DFT-PBEsol run on InTaF6 (Fm-3m) finished: atomic volume = 25 Å³ per atom
optB88-vdW run on CaLaNi2Si4 (Amm2, #38), at 6 GPa finished: atomic volume = 17 Å³ per atom
vdW-DF-cx run on LuHTeSe (Pm, #6) finished: atomic volume = 25 Å³ per atom
DFT (r2SCAN) run on Mg3Hf4Zr2 (P-1, #2) finished: atomic volume = 23 Å³ per atom
SG4 run on indium(II) telluride (Immm, #71) finished: atomic volume = 29 Å³ per atom; vs experimental value: InTe (Fm-3m): volume 29.22 Å³/atom (diffraction)
SevenNet-0 (machine-learned potential) run on LiCa4B3N6 (Im-3m, #229) finished: atomic volume = 13 Å³ per atom; vs experimental value: volume 12.86 Å³/atom (diffraction)
SevenNet-l3i5 (machine-learned potential) run on VCu3 (Pm-3m, #221) finished: atomic volume = 13 Å³ per atom
PET-OMat-S (machine-learned potential) run on SrAl2C2 (P-3m1), +0.5% biaxial strain in the (0001) plane finished: atomic volume = 14 Å³ per atom
MS-B86bl run on AuAl6Si2 (P-62m, #189) finished: atomic volume = 17 Å³ per atom
AM05 run on MgZn5 (P-62m, #189) finished: atomic volume = 15 Å³ per atom
r2SCAN+D3(BJ) run on BP (R-3m) finished: atomic volume = 12 Å³ per atom; vs experimental value: BP (F-43m): volume 11.77 Å³/atom (diffraction)
MACE-MPA-0+D3(BJ) (machine-learned potential) run on MgVO2 (C2/m, #12), +1% axial strain in the [100] direction finished: atomic volume = 10 Å³ per atom
BEEF-vdW run on 4H-ZnS (P63mc), -0.5% uniaxial strain along [0001] finished: atomic volume = 20 Å³ per atom; vs experimental value: unstrained ZnS (4-layer polytype, P63mc): volume 19.81 Å³/atom (diffraction)
DFT-PBEsol run on barium silicide (P4332, #212), +1% axial strain in the [001] direction finished: atomic volume = 25 Å³ per atom; vs experimental value: unstrained BaSi2 (P-3m1): volume 25.20 Å³/atom (diffraction)
DFT (LDA) run on In3GaAlN5 (R3m, #160) finished: atomic volume = 13 Å³ per atom
mBEEF run on La2ZnGe (Fm-3m, #225) finished: atomic volume = 26 Å³ per atom